compound  symmetry  case  functional  remark  volume [Å³ per atom]  experimental value
CaLaNiCu  Amm2  -  HSE12s  -  24.1  -
PoGa₂Te₄  I4/m, no. 87  -  r2SCAN+D3(BJ)  -  32.1  -
ordered Ba₀.₂₅Sr₀.₅Ca₀.₂₅Se₀.₇₅S₀.₂₅  Pm, no. 6  -  PBEsol  -  29.3  -
HgGa₄Sb₄Te  R3m, no. 160  +2% uniaxial strain parallel to [112̄0]  PET-OMat-S (machine-learned potential)  -  31.6  -
PdPt2Sb2  R-3m  +1% uniaxial strain along [1-100]  HSE06  -  19.8  -
Ca₃LaFe₄C₄  I4mm, no. 107  -  HSE06  -  16.4  -
YScSi  I4/mmm  -  r2SCAN  -  22.9  -
lithium indium disulfide (LiInS₂)  P3m1, no. 156  -  HSEsol  -  19.9  LiInS2 (Pna21): volume = 22.43 Å³/atom (diffraction)
AcScTeO6  P312  -  PBEsol  -  14.6  -
In5Al2P4As3  R3m  +0.8% biaxial strain in the (0001) plane  PBEsol  -  25.3  -
indium(II) sulfide (InS)  Pnnm, no. 58  -  PET-MAD-S 1.6 (machine-learned potential)  -  24.7  volume = 23.29 Å³/atom (diffraction)
Ag2Sb2O7  C2/m  -  HISS  -  14.9  -
Hf₄ZnC₂P  P6̄m2, no. 187  -  MS0  -  15.5  -
Fe2CoPt2Ni  P4mm  -  EAM (force field)  -  12.2  -
InGa₂BP₄  R3m, no. 160  +1% (0001) biaxial strain  PBEsol  -  19.4  -
TiNb₂CN₂  I4/mmm, no. 139  -  GAM  -  10.8  -
AgIn₂Sn  Cm, no. 8  -  BEEF-vdW  -  26.0  -
Cu2Bi2O2SSe  P4mm  +1.2% uniaxial strain along [001]  HSE06+D3(BJ)  -  15.9  -
Ca2AuCu  P4/mmm  -  r2SCAN  -  22.8  -
ZrTaRu2  P4/mmm  -  PBEsol  -  16.2  -
Rh2CdHg3  Cmmm  +3% uniaxial strain along [010]  HSE06  -  18.1  -
Ag₂Au₄In  Cm, no. 8  -  HSE06  -  18.1  -
CaPbTi₂O₆  P4mm, no. 99  -  HSE06  doubtful: it relaxed to a cell whose proportions differ from the given one's by over 8%  12.9  -
CoAlCu  I4mm  -  HSE06  -  11.7  -